{"formula": "O8 Ta2 Zn3", "sg": "C2/c", "xc": "r2SCAN+rVV10", "density [g/cm³]": 7.23, "energy above the convex hull of competing phases [meV atom⁻¹]": 9, "cohesive energy E_c [eV/atom]": 5.86}
{"formula": "B2 Hf1 O6 Pb1", "sg": "R-3", "xc": "G0W0 from r2SCAN (with r2SCAN's spin-orbit coupling added)", "theoretical direct bandgap E_g,dir (G0W0 with SOC) [eV]": 5.96, "theoretical energy difference between the lowest direct and fundamental quasiparticle gaps (G₀W₀ including spin–orbit coupling) [eV]": 0.17}
{"formula": "C1 N2 Zr6", "sg": "C2/m", "xc": "r2SCAN meta-GGA", "modulus of rigidity (G) [GPa]": 87, "Young's modulus E [GPa]": 220}
{"formula": "SrSnGeO5", "sg": "C2/c", "xc": "r2SCAN meta-GGA", "mean atomic volume [Å³ per atom]": 14}
{"formula": "Bi2 O5 Ti1", "sg": "Cmc2_1", "xc": "DD-r2SCANH with spin-orbit coupling", "theoretical energy gap [eV]": 4.2}
{"formula": "S2 Te1 Y4", "sg": "R-3m", "xc": "r2SCAN+rVV10", "remark": "the magnetic order is undecided", "magnetic moment per atom [Bohr magnetons per atom]": 0.0}
{"formula": "gallium antimonide (GaSb)", "sg": "I4/mmm", "xc": "r2SCAN+rVV10", "magnetic moment per atom [Bohr magnetons per atom]": 0.0}
{"formula": "Hg1 Mg1 S1 Se1", "sg": "R3m", "xc": "DD-r2SCANH with spin-orbit coupling", "DD-r2SCANH minimum direct gap minus fundamental gap [eV]": 0.00}
{"formula": "Ir1 O6 Y2", "sg": "P2_12_12_1", "xc": "r2SCAN meta-GGA", "mean atomic volume [Å³ per atom]": 13}
{"formula": "Ge1 Sc3 Te2", "sg": "Fddd", "xc": "r2SCAN meta-GGA", "modulus of rigidity (G) [GPa]": 45, "Young's modulus E [GPa]": 112}
{"formula": "manganese titanate (MnTiO3)", "sg": "R3c", "xc": "r2SCAN+U", "maximum local magnetic moment [μ_B]": 4.16, "net magnetization [T]": 0.00, "lowest energy among non-FM spin configurations, referenced to FM [meV per magnetic atom]": -22, "experiment": "ordered moment 3.9 μB (for Mn, at 2 K, by neutron diffraction)"}
{"formula": "SrBi2Ta2O9", "sg": "I4/mmm", "case": "(105) surface", "xc": "r2SCAN meta-GGA", "γ_surf [J/m2]": 1.0}
{"formula": "Ge1 S3 Si1", "sg": "P2_1/c", "xc": "r2SCAN meta-GGA", "mean atomic volume [Å³ per atom]": 25}
{"formula": "As1 Ca1 I1", "sg": "P2_1/m", "xc": "r2SCAN meta-GGA", "bulk modulus B_0 [GPa]": 21}
{"formula": "Bi4 Pb7 Se13", "sg": "C2/m", "xc": "r2SCAN meta-GGA", "formation energy [eV/atom]": -0.6}
{"formula": "dicobalt germanide (Co2Ge)", "sg": "Pnma", "case": "(010) surface, NM calculation", "xc": "r2SCAN meta-GGA", "γ_surf [J/m2]": 2.2}